## Sb4Se4BrCl3 [P3m1], -2.4% uniaxial strain along [1-100]
rVV10 results
remark: without LO-TO splitting
top zone-centre optical mode: 211 cm^-1

## BaVF6 [R-3m]
hybrid DFT (HSE06) results
remark: without LO-TO splitting
top zone-centre optical mode: 632 cm^-1

## tetragonal WCo2Cu [I4/mmm, tetragonal], on the lattice of WRh2Cu
MACE-MPA-0 (machine-learned potential) results
remark: without LO-TO splitting
top zone-centre optical mode: 153 cm^-1

## Nb4SiCN2 [Pmm2]
PET-OMat-S (machine-learned potential) results
remark: without LO-TO splitting
top zone-centre optical mode: 558 cm^-1

## tetragonal ScSi2TaO8 [I-4m2, tetragonal]
PET-OMAD-S (machine-learned potential) results
remark: without LO-TO splitting
top zone-centre optical mode: 1021 cm^-1

## Heusler MnIr2Al
hybrid DFT (HSE06) results
remark: without LO-TO splitting
top zone-centre optical mode: 313 cm^-1

## orthorhombic WRuSiGe3 [Amm2, orthorhombic]
PET-OMat-S (machine-learned potential) results
remark: without LO-TO splitting
top zone-centre optical mode: 290 cm^-1

## orthorhombic BaSrPb2O6 [Imm2, orthorhombic]
hybrid DFT (HSE06) results
remark: without LO-TO splitting
top zone-centre optical mode: 651 cm^-1

## orthorhombic Ti3Al [Pmmn, orthorhombic]
DFT-PBEsol results
remark: without LO-TO splitting
top zone-centre optical mode: 338 cm^-1

## orthorhombic V5Ga [Cmmm, orthorhombic]
PET-OMat-S (machine-learned potential) results
remark: without LO-TO splitting
top zone-centre optical mode: 312 cm^-1

## trigonal BaSn2Te3 [P-3m1, trigonal]
PET-OMat-S (machine-learned potential) results
remark: without LO-TO splitting
top zone-centre optical mode: 123 cm^-1

## cubic perovskite CaFeO3 [Pm-3m, cubic]
DFT (r2SCAN) results
remark: without LO-TO splitting
top zone-centre optical mode: 626 cm^-1

## tetragonal AuCu5Sn2 [I4/mmm, tetragonal]
DFT-PBEsol results
remark: without LO-TO splitting
top zone-centre optical mode: 213 cm^-1

## trigonal Sb3AlN3P [P3m1, trigonal]
DFT-PBEsol results
remark: without LO-TO splitting
top zone-centre optical mode: 625 cm^-1

## BaZrIr [P4/nmm]
DFT-PBEsol results
remark: without LO-TO splitting
top zone-centre optical mode: 211 cm^-1

## cubic MgZn3S4 [P-43m, cubic]
DFT-PBEsol results
remark: without LO-TO splitting
top zone-centre optical mode: 362 cm^-1

## orthorhombic Ag4Zn2Al [Cmmm, orthorhombic]
DFT-PBEsol results
remark: without LO-TO splitting
top zone-centre optical mode: 281 cm^-1

## 2H-NbS2 [P6_3/mmc, hexagonal], +1% uniaxial strain along [11-20]
r2SCAN+D3(BJ) results
remark: without LO-TO splitting
top zone-centre optical mode: 405 cm^-1
lab value: unstrained NbS2 (3-layer polytype, R3m): highest zone-centre phonon = 450 cm⁻¹ (Raman spectroscopy)

## trigonal InMnGaF6 [P312, trigonal], -3% biaxial strain in the (0001) plane
PBEsol0 results
remark: without LO-TO splitting
top zone-centre optical mode: 529 cm^-1

## monoclinic RbTlIn2Cl4 [P2/m, monoclinic], +3.6% biaxial strain in the (010) plane
DFT-PBEsol results
remark: without LO-TO splitting
top zone-centre optical mode: 150 cm^-1

## trigonal CsRbAg2Te2 [P-3m1, trigonal]
DFT-PBEsol results
remark: without LO-TO splitting
top zone-centre optical mode: 141 cm^-1

## monoclinic RbC2O2 [C2/m, monoclinic]
DFT-PBEsol results
remark: without LO-TO splitting
top zone-centre optical mode: 1782 cm^-1

## Ta3Rh5 [Cmmm], -1.6% biaxial strain in the (001) plane
DFT (r2SCAN) results
remark: without LO-TO splitting
top zone-centre optical mode: 226 cm^-1

## trigonal Cd3Zn3SeTe5 [P3m1, trigonal], at 1 GPa
PET-MAD-S 1.6 (machine-learned potential) results
remark: without LO-TO splitting
top zone-centre optical mode: 222 cm^-1